DFT results

[PBEsol+D3(BJ)] ordered InSe0.5S0.5 [P-3m1], +0.5% (0001) biaxial strain: directional harmonic mean hole mass ⟨1/mh*⟩⁻¹ = 0.148 m_0, ΔE vs. the undeformed cell = 0.630 meV per atom, mean in-plane stress σ∥ (positive = tensile) = 0.415 GPa
[PET-OMat-S (machine-learned potential)] Ba1 Ni1 O1 Se1 [Cmcm]: average volume per atom = 21.4 Å³ per atom
[PBE+U] La3 Mn2 O8 Y1 [P4mm]: ΔEf = -3.25 eV/atom
[PBEsol] Al1 In5 N6 [Cm], +0.75% [100] uniaxial strain: a-axis lattice constant = 12.84 Å, b = 3.449 Å, c lattice constant = 8.193 Å, ρ = 6.490 g/cm³, mean NN distance = 2.065 Å, minimum first-shell distance around N = 1.898 Å
[PET-OMAD-S (machine-learned potential)] Al1 In7 P3 Sb5 [P3m1], +2.4% (0001) biaxial strain: average volume per atom = 31.2 Å³ per atom
[MACE-MPA-0+D3(BJ) (machine-learned potential)] Ge1 Mg1 N2 [R-3m], -2% (0001) biaxial strain: min. optical phonon freq. at Γ (imag. as negative) = 208.5 cm⁻¹
[r²SCAN] Li1 Mn1 Na3 O3 [Cc]: net magnetization = 0.00 μB/atom
[Stillinger-Weber (force field)] ordered Hg0.25Zn0.75S [P3m1], -0.75% (0001) biaxial strain: ΔE vs. the undeformed cell = 0.829 meV per atom, mean in-plane stress σ∥ (positive = tensile) = -0.813 GPa
[r2SCAN+rVV10] Fe1 Ga2 Li3 S6, two-dimensional (2D) nanosheet (remark: not the ground state): electron affinity = 5.85 eV
[r2SCAN+rVV10] Pb1 Se3 Sn1 [R3m]: electronic density of states near the Fermi level (within about 0.2 eV) = 0.204 states/eV per atom
[PBE] Cs2 Ge1 I6 Sn1 [P4/mmm], at p = 1.5 GPa: average volume per atom = 43.3 Å³ per atom
[r2SCAN+rVV10] ordered Mg0.6Zn0.4O [R-3m]: average volume per atom = 9.4 Å³ per atom
[PET-OMAD-S (machine-learned potential)] vacancy-ordered double perovskite Cs2SnCl6 [Fm-3m], -1% (110) biaxial strain: min. optical phonon freq. at Γ (imag. as negative) = 44.28 cm⁻¹
[LDA] Mo1 Nb1 S4 [P-6m2]: electronic density of states near the Fermi level (within about 0.2 eV) = 0.432 states/eV per atom
[PBE] Si4 Ta1 Ti1 [F222], -3% (001) biaxial strain: maximum first-shell bond length around tantalum = 2.738 Å, strain perpendicular to the (001) plane = 1.253 %
[CHGNet 0.3.0 (machine-learned potential)] trigonal K3NaCr2O8: average volume per atom = 17.0 Å³ per atom; vs experiment: volume 15.97 Å³/atom (diffraction)